Simulation summary

compound & symmetry & functional & result & measured \\
\hline
LiZr3Te6 & R-3 & r²SCAN+rVV10 & volume per atom 28.7 A^3/atom & - \\
monoclinic Cs2VCl4F2 & C2/m, monoclinic & r²SCAN+rVV10 & formation energy from the elements -2.42 eV atom⁻¹ & - \\
trigonal KNb2CTe2 & P-3m1, trigonal & r2SCAN & D_calc 6.41 g/cm3; formation energy with respect to competing phases 229 meV per atom; cohesion energy 4.89 eV atom⁻¹; Fermi-level density of states 0.32 per eV per atom & - \\
monoclinic MnAuF5 & C2/c, monoclinic & r²SCAN+U & largest site-resolved magnetic moment 3.92 μB; volume magnetization μ0M 0.00 T; magnitude of the spin polarization at the Fermi level 0.0 %; energy of the lowest non-ferromagnetic order relative to the ferromagnetic state -18 meV per magnetic atom & - \\
triclinic GaCrV2O6 & P1, triclinic & r²SCAN+U & D_calc 5.32 g/cm3 & - \\
TiN & P63/mmc & PBE & volume per atom 9.9 A^3/atom & TiN (Fm-3m): volume 9.51 Å³/atom (diffraction) \\
orthorhombic BiCuSCl2 & Cmcm, orthorhombic & vdW-DF3-opt2 & D_calc 5.78 g/cm3; formation energy with respect to competing phases 9 meV per atom & - \\
NaMgF3 & R3c & r²SCAN+U & volume per atom 11.4 A^3/atom & NaMgF3 (Pnma): volume 11.18 Å³/atom (150 K, diffraction) \\
tetragonal BaAg2As4 & I4/mmm, tetragonal & HSEsol & volume per atom 25.4 A^3/atom & - \\
monoclinic KZn2I5 & C2, monoclinic & r2SCAN & volume per atom 43.5 A^3/atom & - \\
tetragonal SmMn4Al8 & I4/mmm, tetragonal & r2SCAN & D_calc 4.77 g/cm3; formation energy with respect to competing phases 0 meV per atom; Fermi-level density of states 0.31 per eV per atom & - \\
tetragonal CuFeCl4 & P-42c, tetragonal & r²SCAN+U+rVV10 fit to orders & Curie-Weiss temperature from energy mapping -2 K & - \\
defect pyrochlore TlTaO3 & - & PBE & formation energy from the elements -2.26 eV atom⁻¹ & - \\
monoclinic SrCuGe2O6 & C2/c, monoclinic & r²SCAN+rVV10 & volume per atom 12.4 A^3/atom & - \\
triclinic Ca2Ni3F12 & P1, triclinic & r²SCAN+U & D_calc 3.83 g/cm3; formation energy with respect to competing phases 27 meV per atom & - \\
tetragonal RbRh2Sb2 & I4/mmm, tetragonal & r2SCAN & D_calc 6.70 g/cm3; formation energy with respect to competing phases -69 meV per atom; cohesion energy 3.90 eV atom⁻¹; Fermi-level density of states 0.32 per eV per atom & - \\